We ran HSE on Sr₁₂Tl₁₀O₁₇ (space group P-3m1) and found that its calculated least direct gap is 2.87 eV, its calculated band gap with spin-orbit coupling is 2.76 eV, its density is 7.16 g/cm³ and its energy above competing phases is -1 meV/atom.
We ran HSE on ordered In₀.₅Al₀.₅Sb (space group Pmc2₁) and found that its calculated least direct gap is 1.16 eV and its calculated band gap with spin-orbit coupling is 0.94 eV.
When KNa2Ge3S6 (space group P-1) is calculated with HSEsol, the calculated least direct gap is 2.77 eV, the calculated band gap with spin-orbit coupling is 2.77 eV, the density is 2.65 g/cm³ and the energy above competing phases is 15 meV/atom.
We ran HSE on TaCuRb₂Se₄ (space group Fddd) and found that its calculated least direct gap is 2.71 eV.
We ran HSE on Pu₂SrO₄ (space group Pnma) and found that its calculated least direct gap is 1.91 eV and its calculated band gap with spin-orbit coupling is 1.77 eV.
When HfGa₂ZnN₄ (space group Pmn2₁) is calculated with HSE, the calculated least direct gap is 3.89 eV, the calculated band gap with spin-orbit coupling is 3.42 eV, the density is 7.34 g/cm³ and the energy above competing phases is 73 meV/atom.
We ran HSE on SnV2Br6 (space group P-31c) and found that its calculated least direct gap is 3.23 eV.
We ran r2SCANh on WCaSr₂O₆ (space group I4/m) and found that its calculated least direct gap is 4.42 eV, its density is 5.98 g/cm³ and its energy above competing phases is 17 meV/atom. Experimentally, WCaSr2O6 (P21/c) has a band gap of 3.6 eV (powder, diffuse reflectance).
We ran HSE on V₂S₃ (space group P2₁/m) and found that its calculated least direct gap is 1.18 eV.
We ran r2SCAN+U on V₂O₅ (space group C2/m) and found that its calculated least direct gap is 2.25 eV. Experiment gives V2O5 (Pmmn) a smallest direct gap of 2.3 eV (powder, diffuse reflectance).
We ran HSE on Ta₂Hf₂O₉ (space group Ima2) and found that its calculated least direct gap is 4.25 eV.
We ran HSE on GeTeO5 (space group P21/c) and found that its calculated least direct gap is 2.50 eV.
When Ga₃O₁₉N₇ (space group R3) is calculated with HSE, the calculated least direct gap is 4.01 eV.
We ran HSEsol on PbK₂S₂ (space group P31m) and found that its calculated least direct gap is 2.02 eV, its calculated band gap with spin-orbit coupling is 1.78 eV, its density is 3.94 g/cm³ and its energy above competing phases is 80 meV/atom.
We ran r2SCAN+U on Al₂CuO₄ (space group P4₁22) and found that its calculated least direct gap is 2.17 eV.
When LuZnGaO4 (space group P21/c) is calculated with HSE, the calculated least direct gap is 4.10 eV, the density is 7.41 g/cm³ and the energy above competing phases is 24 meV/atom.
We ran HSE on BeRbP (space group P4/nmm) and found that its calculated least direct gap is 1.81 eV.
When Sn3N4 (space group I-43d) is calculated with HSE, the calculated least direct gap is 1.30 eV, the density is 6.59 g/cm³ and the energy above competing phases is 365 meV/atom. Measurements on Sn3N4 (γ, spinel, Fd-3m) find a band gap of 1.6 eV (direct, approximate) and a density of 7.42 g/cm³.
When In₄Bi₂S₉ (space group P2₁/m) is calculated with HSE06+D3, the calculated least direct gap is 2.62 eV, the density is 5.76 g/cm³ and the energy above competing phases is 0 meV/atom.
When Mo₃Sr₂O₈ (space group R3m) is calculated with HSE, the calculated least direct gap is 2.28 eV, the calculated band gap with spin-orbit coupling is 2.28 eV, the density is 5.72 g/cm³ and the energy above competing phases is 88 meV/atom.
When Ga2GeS (space group I-42d) is calculated with HSE, the calculated least direct gap is 1.57 eV and the calculated band gap with spin-orbit coupling is 1.54 eV.
We ran HSE on Hf2TaO2N3 (space group Cmcm) and found that its calculated least direct gap is 3.02 eV.
We ran HSE on AlZn₈Mg₇OF₃₁ (space group Cmm2) and found that its calculated least direct gap is 5.50 eV.
We ran HSE on ZrMnN₂ (space group Pnma) and found that its calculated least direct gap is 2.04 eV, its calculated band gap with spin-orbit coupling is 1.85 eV, its density is 5.41 g/cm³ and its energy above competing phases is -45 meV/atom.